Crystal & Symmetry & Case & Method & Remark & Calculated VBM–CBM gap [eV] & observed \\
\hline
orthorhombic Ag$_{2}$GeSiS$_{4}$ & Fmm2 & - & HSE06 & - & 2.07 & - \\
tetragonal HgPbSe$_{2}$ & P$\bar{4}$m2 & +2% isotropic strain within the (110) plane & PBEsol & doubtful: the gap is so narrow that the bands may be crossed or inverted & 0.06 & - \\
rhombohedral MoS$_{2}$ & - & [1$\bar{1}$00] axis strained uniaxially by -1% & rSCAN & - & 1.11 & - \\
Cu2CrAlO4 & C2/m & - & HSEsol & - & 3.43 & Cu2CrAlO4 (alloy, R-3m): smallest direct gap = 3.17 eV (film, transmittance) \\
orthorhombic La$_{3}$NbO$_{7}$ & Cmcm & - & SCAN+rVV10 & - & 3.33 & La3NbO7 (phase not stated): band gap = 3.9 eV (powder) \\
orthorhombic SiS$_{2}$ & - & - & r²SCAN0 & - & 4.80 & - \\
tetragonal Rh$_{2}$Cu$_{3}$ & I4/mmm & P = 8 GPa & HISS & doubtful: it relaxed to a cell whose proportions differ from the given one's by over 8% & 0.00 & - \\
Ga3SbNAs3 & Pmm2 & - & PBEsol & - & 0.00 & - \\